VPdGa intermetallic (F-43m, #216) was studied in hybrid DFT (HSE06), where its calculated VBM–CBM gap equals 0.75 eV. Within DFT (r2SCAN), Sr2VSiO6 (Fm-3m) is found to have a shear modulus of 130 GPa and an elastic modulus of 318 GPa. Within an optimally tuned hybrid, lithium orthovanadate (P6_3mc, #186) is found to have a calculated VBM–CBM gap of 7.02 eV. Measurements on Li3VO4 (Pmn21) find an optical gap of 3.87 eV (single crystal, UV-visible transmission edge). rock-salt lanthanum monotelluride was studied in derived from r²SCAN and from the RPA on formation and cohesion (on PBEsol's orbitals), where its shift in formation energy E_f on going from DFT to RPA equals 0.18 eV/atom. Within r²SCAN+U+rVV10, Co2CrBr6 (cobalt chromium bromide) (Pnn2, #34) is found to have a site magnetic moment (max.) of 3.55 μ_B, a Js of 0.00 T and a FM stabilisation energy against the most favourable competing order of -27 meV per magnetic atom. Within PBEsol+DMFT at 600 K with a fixed double counting, paramagnetic, Mn2NbSn intermetallic (Fm-3m, #225) (double counting: fixed, kelvin: 600) is found to have a paramagnetic DMFT band gap of 0.0 eV, a mass enhancement m*/m from DFT+DMFT of 4.4, a linear specific-heat coefficient γ (DMFT, per f.u.) of 70.5 mJ/(mol K²), a largest long-lived local moment along one axis in paramagnetic DMFT of 2.2 μ_B and a maximum root-mean-square z component of the instantaneous local moment in DMFT of 2.82 μ_B. La3Mn2N5 (lanthanum manganese nitride) (Immm, #71) was studied in DFT (r2SCAN), where its site magnetic moment (max.) equals 2.89 μ_B, its Js equals 0.00 T, its magnitude of the spin polarization at the Fermi level equals 0.0 % and its FM stabilisation energy against the most favourable competing order equals -182 meV per magnetic atom. Within DFT (r2SCAN), LiGdCu2Sb2 (lithium gadolinium copper antimonide) (P-3m1, #164) is found to have a volume of 19.8 Å³/atom. Within DFT (r2SCAN), Ba2SnP4 (barium tin phosphide) (I-42d, #122) is found to have a magnetization M of 0.00 Bohr magnetons per atom. Within r²SCAN+rVV10, potassium metavanadate (Pbcm, #57) is found to have a volume of 15.2 Å³/atom. Experiment gives it a volume of 15.87 Å³/atom (diffraction). Within r²SCAN+U+rVV10, LiMnGe2O6 (Pmna) is found to have a ΔEf of -1.98 eV/atom. NaGeB3 (Cm, #8) was studied in DFT (r2SCAN), where its density equals 3.43 g/cm³ and its energy of cohesion equals 4.81 eV/atom.